compound & symmetry & experimental value & method & result \\
\hline
rutile titanium(IV) oxide & - & static permittivity 100 (rutile, 298 K) & r²SCAN & static ε_r 670 \\
Sn3 Zr5 & No. 193 & formation enthalpy -569.6 kJ/mol (direct synthesis calorimetry) & r2SCAN+D4 & ΔE_f -0.7 eV per atom \\